Within GGA-PBEsol, RuCoAl2 (space group Fm-3m) (remark: without LO-TO splitting) is found to have a highest optical phonon frequency at Γ of 357 cm^-1.
Within PET-MAD-S 1.6 (machine-learned potential), Rb3Cl2Br (space group P-6m2) (remark: without LO-TO splitting) is found to have a highest optical phonon frequency at Γ of 162 cm^-1.
Within PET-MAD-S 1.6 (machine-learned potential), HfTa2NbSi4 (space group Pmm2) (remark: without LO-TO splitting) is found to have a highest optical phonon frequency at Γ of 404 cm^-1.
HfSiC2 (space group P63mc) was studied in PET-OMAD-S (machine-learned potential) (remark: without LO-TO splitting), where its highest optical phonon frequency at Γ equals 800 cm^-1.
Within MACE-MPA-0 (machine-learned potential), NiAs-type nickel antimonide (-2% uniaxial strain parallel to [0001]) (remark: without LO-TO splitting) is found to have a highest optical phonon frequency at Γ of 267 cm^-1.
Within LDA, the barium scandium tantalum oxide Ba2ScTaO6 (space group P4/mmm) (remark: without LO-TO splitting) is found to have a highest optical phonon frequency at Γ of 763 cm^-1.
Within GGA-PBEsol, cubic cesium lead trifluoride (space group Pm-3m) (+1% [001] uniaxial strain, lateral dimensions fixed) (remark: without LO-TO splitting) is found to have a highest optical phonon frequency at Γ of 159 cm^-1.
An atomically thin sheet of vanadium ditelluride (VTe2) was studied in GGA-PBE (remark: without LO-TO splitting), where its highest optical phonon frequency at Γ equals 287 cm^-1.
Within LDA, ordered AlAs0.5P0.5 (space group P-4m2) (-1.5% uniaxial strain parallel to [001]) (remark: without LO-TO splitting) is found to have a highest optical phonon frequency at Γ of 424 cm^-1.
ZrSiC2 (space group Cm) was studied in PET-MAD-S 1.6 (machine-learned potential) (remark: without LO-TO splitting), where its highest optical phonon frequency at Γ equals 995 cm^-1.
YTOS (Y2Ti2O5S2) (space group I4/mmm) (external pressure of 8 GPa) was studied in GGA-PBEsol (remark: without LO-TO splitting), where its highest optical phonon frequency at Γ equals 931 cm^-1.
Within GGA-PBEsol, ordered Ga0.25Al0.75As (space group Amm2) (+3% uniaxial strain parallel to [100]) (remark: without LO-TO splitting) is found to have a highest optical phonon frequency at Γ of 368 cm^-1.
Within PBE+D3(BJ), the strontium tin selenide SrSnSe3 (space group P63/mmc) (remark: without LO-TO splitting) is found to have a highest optical phonon frequency at Γ of 201 cm^-1.
Within PET-OMat-S (machine-learned potential), Al2PBi (space group P3m1) (remark: without LO-TO splitting) is found to have a highest optical phonon frequency at Γ of 412 cm^-1.
Within PET-OMAD-S (machine-learned potential), Ge5HfN8 (space group Pm) (remark: without LO-TO splitting) is found to have a highest optical phonon frequency at Γ of 940 cm^-1.
Within r²SCAN, wurtzite tin carbide (remark: without LO-TO splitting) is found to have a highest optical phonon frequency at Γ of 646 cm^-1.
Within PET-OMat-S (machine-learned potential), CoNi3Ge2Si2 (space group Pm) (remark: without LO-TO splitting) is found to have a highest optical phonon frequency at Γ of 391 cm^-1.
Within PET-OMat-S (machine-learned potential), O3-NaVS2 (space group R-3m) (remark: not the ground state; without LO-TO splitting) is found to have a highest optical phonon frequency at Γ of 294 cm^-1.
the titanium niobium germanide TiNbGe2 (space group R-3m) was studied in GGA-PBEsol (remark: without LO-TO splitting), where its highest optical phonon frequency at Γ equals 295 cm^-1.
A sheet of Sb4S3SeTe2 (+4% uniaxial strain along a shortest lattice vector, other dimensions held) was studied in GGA-PBEsol (remark: without LO-TO splitting), where its highest optical phonon frequency at Γ equals 243 cm^-1.
Within RPBE, tetragonal zirconium dioxide (-1.2% uniaxial strain parallel to [001]) (remark: without LO-TO splitting) is found to have a highest optical phonon frequency at Γ of 615 cm^-1. As measured, unstrained ZrO2 (tetragonal, P42/nmc) has a highest zone-centre phonon of 648 cm⁻¹ (powder, Raman spectroscopy).
the strontium lanthanum scandium oxide SrLaScO4 (space group I4mm) was studied in MACE-MPA-0 (machine-learned potential) (remark: without LO-TO splitting), where its highest optical phonon frequency at Γ equals 598 cm^-1.
Within GGA-PBEsol, PbBrI (space group F-43m) (external pressure of 4 GPa) (remark: without LO-TO splitting) is found to have a highest optical phonon frequency at Γ of 118 cm^-1.
Within MACE-MPA-0 (machine-learned potential), CoNiAl2 intermetallic (space group Imm2) (remark: without LO-TO splitting) is found to have a highest optical phonon frequency at Γ of 348 cm^-1.
pyrite-type MgTe2 (space group Pa-3) (+0.75% biaxial strain in the (111) plane) was studied in PET-OMat-S+D3(BJ) (machine-learned potential) (remark: without LO-TO splitting), where its highest optical phonon frequency at Γ equals 230 cm^-1.
Within GGA-PBE, ordered GaP0.5As0.5 (space group P-4m2) ([110]–[001] shear strain: +0.75%) (remark: without LO-TO splitting) is found to have a highest optical phonon frequency at Γ of 347 cm^-1.
Within rev-vdW-DF2, ordered W0.5Mo0.5Se1.5Te0.5 (space group P3m1) (biaxial ε_∥ = +1.6%, (0001) plane) (remark: without LO-TO splitting) is found to have a highest optical phonon frequency at Γ of 331 cm^-1.
Within MACE-MPA-0 (machine-learned potential), ScPt3 intermetallic (space group Pm-3m) (at the lattice parameters of ScGa3) (remark: without LO-TO splitting) is found to have a highest optical phonon frequency at Γ of 169 cm^-1.
Within EAM (force field), β-Ti3Au (space group Pm-3n) (biaxial ε_∥ = -0.8%, (001) plane) (remark: without LO-TO splitting) is found to have a highest optical phonon frequency at Γ of 385 cm^-1.
ordered AlAs0.75Sb0.25 (space group R3m) (biaxial ε_∥ = -2%, (0001) plane) was studied in PET-OMAD-S (machine-learned potential) (remark: without LO-TO splitting), where its highest optical phonon frequency at Γ equals 372 cm^-1.
ordered Ba0.5Ca0.5SnO3 (space group Amm2) was studied in rigid-ion Morse (force field) (remark: without LO-TO splitting), where its highest optical phonon frequency at Γ equals 787 cm^-1.
the lead tin titanium oxide Pb2SnTiO6 (space group P4/mmm) was studied in MACE-MPA-0+D3(BJ) (machine-learned potential) (remark: without LO-TO splitting), where its highest optical phonon frequency at Γ equals 728 cm^-1.